First-principles data

Within r²SCAN+rVV10, C6I2Se2Sr3 (No. 164) is found to have a formation energy of -1.1 eV/atom.
Ca5SiSb2 (R-3m) was studied in AFQMC on cohesion (against r²SCAN), where its correction by AFQMC to the cohesive energy equals -0.18 eV per atom.
Rb2SrWO5 (Cmcm) was studied in DFT (r2SCAN), where its volume equals 18 Å³/atom.
B2Ba4N4O (No. 12) was studied in DFT (r2SCAN), where its share of O p in the valence edge equals 0.0 %.
Within hybrid DFT (HSE06), LaLiO2 (No. 141) is found to have a theoretical least direct gap of 4.30 eV.
Within DD-r²SCANH with spin-orbit coupling, Bi2O7Si2 (No. 2) is found to have an excess of the least direct gap over the band gap by DD-r2SCANH of 0.17 eV.
Au4Cr (No. 87) was studied in DFT (r2SCAN), where its bulk modulus equals 144 GPa.
MoNiP (No. 62) was studied in DFT (r2SCAN), where its volume equals 12 Å³/atom. Measurements on MoNiP (P-62m) find a volume of 12.24 Å³/atom (diffraction).